Calculated properties

At the r²SCAN level, Cu substituting for Ni (site 1 of 2) in RuPtNi2Al4 [P4/mmm] (1 in 8) shows an average DOS within approximately ±0.4 eV of the Fermi level of 0.358 states/eV per atom.
At the r²SCAN level, In2 Mg3 Ni2 [R3̄m] shows a lattice parameter a of 4.505 Å, a lattice constant c of 21.02 Å, a crystal density of 5.664 g/cm3, an average nearest-neighbor distance of 2.659 Å and a minimum interatomic distance of 2.601 Å.
According to GGA-PBEsol, the Ge1 Hf1 O3 (112̄0) surface [R3m] (8.6 Å thick film) has a surface energy per unit area of 0.9 J/m².
According to r²SCAN, Nb2TiVS2O6 [Amm2] (remark: doubtful: the cell and its end members may not have kept one structure) has an energy relative to the composition-weighted average of Nb₂TiVO₈ and Nb₂TiVS₈ in their Cmmm forms of 124.1 meV per atom.
According to GAM, the Te_Si defect (site 1 of 3) in 6H-silicon carbide (1 out of 24) has a substitutional energy of 7.8 eV.
According to HSE, the P_O defect (next to 1 Mg and 2 Mo) in wolframite-type magnesium molybdate (6.25% P doping) (remark: doubtful) has a computed max. energy gap near E_F of 1.607 eV. In experiments on MgMoO4 (C2/m), the optical gap is 4.97 eV (the energy at which the edge's Urbach tails converge, from 100 to 500 K, by optical absorption, on a single crystal).
At the PET-MAD-S 1.6 (machine-learned potential) level, the Cu1 V3 (010) surface [Cmmm] (9.7 Å thick film) shows a surface energy per unit area of 2.4 J/m².
At the r2SCAN+rVV10 level, a neutral Zn-on-Mg antisite in Sr2MgZnBi4 [C2] (32-atom cell, from the pure elements) shows a defect formation enthalpy ΔH_f of 0.9 eV.